{"formula": "tetragonal SrPbSn₂O₆ (strontium lead tin oxide)", "sg": "P4/mmm, #123", "xc": "SevenNet-l3i5 (machine-learned potential)", "volume per atom [Å3/atom]": 14.0}
{"formula": "rhombohedral SnGeS₂", "sg": "R3̄m, #166", "xc": "MACE-MPA-0 (machine-learned potential)", "volume per atom [Å3/atom]": 22.6}
{"formula": "rock-salt sodium iodide", "xc": "rev-vdW-DF2", "volume per atom [Å3/atom]": 33.6, "lab value": "volume 33.90 Å³/atom (diffraction)"}
{"formula": "hexagonal RbFeCl₃ (rubidium iron chloride)", "sg": "P6₃/mmc, #194", "xc": "r²SCAN", "volume per atom [Å3/atom]": 25.8}